Calculated properties

## InTe in C2/m
HSE results
calculated least direct gap: 1.38 eV
calculated band gap with spin-orbit coupling: 1.28 eV
measured: InTe (tetragonal TlSe-type, I4/mcm): band gap 0.4 eV (77 K, scanning tunnelling spectroscopy)

## BaBiLiSeSr in P4/nmm
r²SCAN results
bulk modulus: 34 GPa

## Gd8O24V7 in P-1
r²SCAN results
density: 7.33 g/cm³
energy above competing phases: 26 meV/atom
cohesive energy: 6.67 eV/atom

## TiW3 in Fm-3m
GGA-PBEsol results
net magnetic moment: 0.00 μB/atom

## N6Ni6Pt12Ti13 in Pm-3m
r²SCAN results
net magnetic moment: 0.04 μB/atom

## AlTe in P-6m2
HSE06+D3 results
calculated band gap: 1.22 eV

## BeF2 in Cmcm
r²SCAN results
bulk modulus: 31 GPa
measured: BeF2 (amorphous): bulk modulus 19 GPa (adiabatic)

## marshite (CuI)
r²SCAN results
volume: 27.3 Å³/atom
measured: volume 27.74 Å³/atom (diffraction)

## CdGaLiMgO4 in Pc
r²SCAN results
net magnetic moment: 0.00 μB/atom

## La16Ni7CrO24F16 in P-1
r2SCAN+U results
remark: the magnetic order is undecided
largest atomic moment: 3.07 μB
magnetisation: 0.08 T
lead of parallel spins over the best other order: -51 meV per magnetic atom

## CdPtSc6 in F4132
r²SCAN results
formation energy: -0.33 eV/atom

## As3Br2ClZn6 in Pbam
r2SCAN+rVV10 results
net magnetic moment: 0.00 μB/atom

## La3BiN in Pm-3m
r2SCAN+rVV10 results
bulk modulus: 77 GPa

## Cr2Ni5O8 in Immm
r2SCAN+U results
density: 6.06 g/cm³

## Ni6RuZn in P4/mmm, (113) surface
r²SCAN results
work function: 4.71 eV

## Ni8Pt8B in Amm2
r²SCAN results
volume: 12.8 Å³/atom

## Ca2FeGaO6 in P21/c
r2SCAN+U results
remark: the magnetic order is undecided
net magnetic moment: 0.00 μB/atom

## Na8GaAl4HSi6BO26F in P1, (001) surface
r²SCAN results
remark: perhaps lowered by a distortion
surface energy: 1.54 J/m2

## Mg2O4Pt in Cm
the study of doping limits (r2SCAN, against HSE06's band edges) results
p-type doping limit above the valence-band top: 0.42 eV
n-type doping limit below the conduction-band bottom: 1.51 eV
lower doping limit: 0.42 eV

## Gd2O5Se2Ti2 in I4/mmm
r²SCAN results
bulk modulus: 91 GPa

## In4S20Sn3Ta3 in P1
r²SCAN results
shear modulus: 10 GPa
Young's modulus: 26 GPa

## chalcopyrite AgAlSe2 in I-42d
r2SCAN+rVV10 results
density: 5.01 g/cm³
energy above competing phases: -40 meV/atom
cohesive energy: 3.79 eV/atom
measured: density 5.07 g/cm³ (chalcopyrite, X-ray)

## Ba2GeO18Si7 in P1
r²SCAN results
formation energy: -2.94 eV/atom

## Ga3HgPd2Rh2 in P4/mmm
r²SCAN results
mean surface energy of the equilibrium shape: 1.10 J/m²
share of the equilibrium shape on its main form of face: 34 %
flatness of the equilibrium shape: 1.22
elongation of the equilibrium shape: 1
sphericity of the equilibrium shape: 0.94
formation energy of a 5 nm particle: -0.455 eV per atom

## Pr2ScGaO6 in P21/c
the free ion's multiplets results
free f ion's effective moment at 300 K: 3.6 μB

## Al4Sb3As in P-43m, (110) surface
r2SCAN+rVV10 results
surface energy: 0.78 J/m2

## N3NbTi2 in P4/nmm
r²SCAN results
bulk modulus: 304 GPa

## LiP3SnTh in P-3m1
an optimally tuned hybrid (PBE-based, with a spin-orbit correction) results
calculated excess of the least direct gap over the band gap, by the optimally tuned hybrid: 0.00 eV

## AsCrO3 in Pnma
r2SCAN+U results
calculated band gap: 1.52 eV

## CaNdAlO4 in Cmmm
HSE results
remark: 4f levels left out
calculated band gap: 4.71 eV

## SnV2CS2 in P-3m1
GGA-PBEsol results
density: 5.55 g/cm³
energy above competing phases: 85 meV/atom
states at Fermi level: 0.48 per eV per atom

## Be17O29Sr12 in F-43m
HSE results
calculated least direct gap: 4.82 eV